First-principles data

formula	space group	case	theory	result	measured
CsCuSe2(021) slab	Pmmm, orthorhombic	-	DFT (r2SCAN)	specific surface energy 0.20 J m⁻²	-
chalcopyrite CuGaS2	-	-	a fit to the RPA's screening (on r2SCAN's bands)	inverse screening radius 1.29 Å⁻¹	-
Cu2BeSnTe4	I-4, tetragonal	-	a fit to the RPA's screening (on r2SCAN's bands)	inverse screening radius 1.18 Å⁻¹	-
ScMn6Si6	P6/mmm, hexagonal	-	r2SCAN+DMFT at 600 K with a fixed double counting, paramagnetic, with an assumed rate for phonons	ρ(T = 600 K) calculated within DMFT 97 μΩ cm	-
CuGaSnS4	I-4, tetragonal	-	DFT (r2SCAN)	shear modulus μ 26 GPa; elastic modulus (E) 65 GPa	-
MgZnPN3	Cc, monoclinic	-	r2SCAN+rVV10	mean refractive index change per unit pressure -1.72 10⁻³ per GPa; max. stress optical coefficient (SOC) 4.60 per TPa; largest longitudinal-mode acousto-optic figure of merit 1.12 10⁻¹⁵ s³/kg; largest Brillouin scattering figure of merit n⁷p²/ρv 7.7 10⁻⁹ m² s/kg	-
Ba-I	-	-	DFT (r2SCAN)	volume 65.1 Å^3/atom	volume = 63.44 Å³/atom (300 K, diffraction)
Ca2Ni3O8	C2/m, monoclinic	temperature: 300	Boltzmann equation in the hybrid HSE06	average κ_L at room temperature (HSE06, BTE) 20.94 W m-1 K-1; smallest eigenvalue of κ_lat (HSE06, phonon BTE, T = 300 K) 14.78 W m-1 K-1; lattice thermal conductivity anisotropy ratio κ_max/κ_min at room temperature (BTE, HSE06) 1.73; avg. phonon linewidth/frequency (300 K, BTE, HSE06) 0.63 %; κ_C/(κ_P + κ_C) at room temperature (phonon BTE, HSE06) 1.13 %	-